First-principles data

| formula | symmetry | experiment | functional | remark | result |
|---|---|---|---|---|---|
| SnTlCl₃ | #36 | - | hybrid DFT (HSE06) | - | calculated energy gap 2.97 eV |
| InAgTe | #62 | - | DFT (r2SCAN) | without LO-TO splitting | ω_max(Γ) 149 1/cm |
| Na5LiAl2F12 | R3 | - | DFT (r2SCAN) | - | enthalpy of formation -3.40 eV/atom |
| RbGdCl4 | P2/c | - | r2SCAN+rVV10 | - | density ρ 3.36 g/cm^3; energy relative to competing phases 63 meV per atom; cohesive energy 4.27 eV/atom |
| LuOCl | #129 | LuOCl (R-3m): formation enthalpy -976.9 kJ/mol (powder, average of published experimental values) | optB86b-vdW | - | enthalpy of formation -3.21 eV/atom |
| tetragonal spinel NbZnLiO₄ | #95 | - | r2SCAN+rVV10 | - | enthalpy of formation -2.50 eV/atom |
| Li2HfWO6 | R3 | - | DFT (r2SCAN) | - | static dielectric constant ε_0 35.6 |
| rutile VO₂ | #136 | - | r2SCAN+rVV10, from the optical spectrum | - | ħω_p (Drude) 3.26 eV |
| LiBF₄ | #31 | - | r2SCAN, of the electrons alone | - | refractive index 1.366; birefringence 0.005 |
| CsAgBrCl | P4/nmm | - | r2SCAN+rVV10 | - | volume per atom 32.0 Å³ per atom |
| GeSiAs2Se2 | Pnna | - | r2SCAN+rVV10 | without LO-TO splitting | ω_max(Γ) 457 1/cm |
| LaCl | #194 | - | r2SCAN+rVV10 | - | enthalpy of formation -1.85 eV/atom |